DFT results

At the DFT-PBE level, LaMg₄RbAs₄ (space group P2/m) shows a computed lowest direct bandgap of 0.983 eV. According to SCAN, AlBNAs (space group P-6m2) ((0001) biaxial strain, ε = +1%) has a hole effective mass mh* harmonically averaged over directions of 1.010 mₑ. At the PET-MAD-S 1.6 (machine-learned potential) level, Al₄P₂AsSb (space group Cm) shows a θD^el of 395.5 K. In experiments on GeSe (Pnma), the band gap is 1.08 eV (powder, optical reflectance). At the HSE06@PBE level, rhombohedral GeSe shows a computed bandgap energy of 0.43 eV. At the DFT-PBE level, MnNaAs (space group P4/nmm) (remark: not the ground state) shows a net spin moment of 0.67 Bohr magnetons per atom. At the SevenNet-l3i5+D3(BJ) (machine-learned potential) level, GaScZn₃O₆ (space group R3m) (remark: without LO-TO splitting) shows a top zone-centre optical mode of 704 1/cm. In experiments on ZnTe (cubic, F-43m), the density is 5.636 g/cm³ (single crystal, 298 K). At the DFT-PBEsol level, ZnTe (space group P6₄22) shows a mass density of 6.371 g/cm^3, a mean NN distance of 2.664 angstrom, an a-axis lattice constant of 4.266 angstrom, a c lattice constant of 9.575 angstrom and an average distance from the Zn site to its 4 nearest neighbors of 2.664 angstrom. At the DFT-PBE level, a two-dimensional structure of ordered MoS₀.₅Se₁.₅ (uniaxially strained in-plane by +2%, normal to a shortest lattice vector, remaining dimensions unchanged) shows an E_strained − E_unstrained of 4.239 meV atom⁻¹ and a uniaxial stress (tension positive) of 2.111 N/m. At the MEAM (force field) level, MnFe2Ni9 (space group P4/mmm) shows a volume per atom of 11.3 Å^3/atom. According to DFT-PBEsol, MoCrSb4 (space group P2/m) has an average DOS within approximately ±0.4 eV of the Fermi level of 0.804 states/eV per atom and a largest single-site spin moment (m_max) of 2.564 μ_B. When TiMnO3 (R-3) is measured, the volume is 10.89 Å³/atom (diffraction). According to LAK, pyrophanite (TiMnO₃) (space group R-3) has a volume per atom of 11.1 Å^3/atom. At the PET-OMat-S (machine-learned potential) level, Ni₂Pt₃MnRu₂ (space group Cmmm) shows a B0 of 162 GPa. Experimentally, Pt3Mn (Pm-3m) has a saturation moment per atom of 1.01 μB. At the DFT-r2SCAN level, L12 Pt₃Mn shows a net spin moment of 1.15 Bohr magnetons per atom. Experimentally, Si0.5Ge0.5 (alloy, amorphous) has an optical gap of 1.43 eV (film, hydrogenated a-Si,Ge:H, about 50 at.% Ge, magnetron sputtered, Tauc plot). At the HSE06@PBE level, ordered Si₀.₅Ge₀.₅ (space group P3m1) shows a computed bandgap energy of 0.67 eV. At the PET-OMAD-S (machine-learned potential) level, ordered Sr₀.₅Ca₀.₅F₂ (space group R-3m) ((0001) biaxial strain, ε = -1.5%) shows a volume per atom of 14.3 Å^3/atom. At the SevenNet-0 (machine-learned potential) level, AuBiZr2O6 (space group P4/mmm) (at 1.5 GPa) shows a volume per atom of 14.1 Å^3/atom.